DFT results

Formula & Symmetry & measured & Theory & Remark & Calculated VBM–CBM gap [eV] \\
\hline
NdYSc2O6 & Pmc21 & - & r2SCAN & 4f levels left out & 4.99 \\
BaZnPtTe3 & Pnma & - & r2SCAN & - & 0.96 \\
Ba3(AsO4)2 (barium arsenate) & R-3m & - & HSE06 & - & 6.33 \\
Sr3VO5 & Pnma & - & r²SCAN+U & - & 1.11 \\
InOsO4 & P21/c & - & HSE06 & - & 2.04 \\
Ba5Ta4O15 & P-3m1 & optical gap = 3.97 eV (hexagonal layered perovskite, powder, 298 K, UV-vis diffuse reflectance) & HSE06 & - & 4.64 \\
CrTeI & F-43m & - & r²SCAN+rVV10 & - & 0.91 \\
Ag11Au5Te8 & C2 & - & HSE06 & - & 0.53 \\
CsFePO5 & P-1 & - & r²SCAN+U & - & 2.82 \\
Ag3F8 & P21/c & - & HSE06 & - & 2.34 \\
Mg3N2 & P63/mmc & Mg3N2 (Ia-3): band gap = 2.8 eV & r2SCAN & - & 1.94 \\
Ba2GaSe3 & P21/m & - & r2SCAN & - & 1.58 \\
Li2Zn3P2H2 & Pmm2 & - & r2SCAN & - & 0.00 \\
Zr4W2Re7 & R-3m & - & r2SCAN & - & 0.00 \\
CdZnGeO3 & P21/c & - & r2SCAN & - & 2.09 \\
Co2Si3O8 & I212121 & - & HSE06 & - & 3.99 \\
GeSe2S & Pna21 & - & HSEsol & - & 2.48 \\
Ir2FeGa & P4/mcc & - & r2SCAN & - & 0.00 \\
Ca5As8 & C2/m & - & HSE06 & - & 1.20 \\
Cu2NiO3 & Pmmn & - & r²SCAN+U & - & 1.83 \\
Zr3Ti3Cr6Ge5Si & P-62m & - & r2SCAN & - & 0.00 \\
CuBiSb2 & P4/nmm & - & r²SCAN+rVV10 & - & 0.00 \\
BiCo2GaO5 & Pca21 & - & HSE06+D3 & - & 2.45 \\
Ca2Si & Fm-3m & Ca2Si (Pnma): band gap = 0.9 eV (298 K) & HSEsol & - & 0.97 \\
BiCuNi2O6 & Cmmm & - & HSE06+D3 & - & 1.19 \\
Mn4Ir2Pd4Si & P4/mmm & - & r2SCAN & - & 0.00 \\
MnMoBO4 & P21 & - & HSE06 & - & 3.21 \\
WSe5 & P1 & - & r²SCAN+rVV10 & - & 0.72 \\
La3NbS5 & Amm2 & - & r²SCAN+rVV10 & - & 0.00 \\
AlZr2Se6 & C2/m & - & r²SCAN+rVV10 & - & 0.96 \\
Mo5O14Cl2 & P21 & - & r²SCAN+rVV10 & - & 2.04 \\
CuInZrTe4 & P4122 & - & r²SCAN+rVV10 & - & 0.00 \\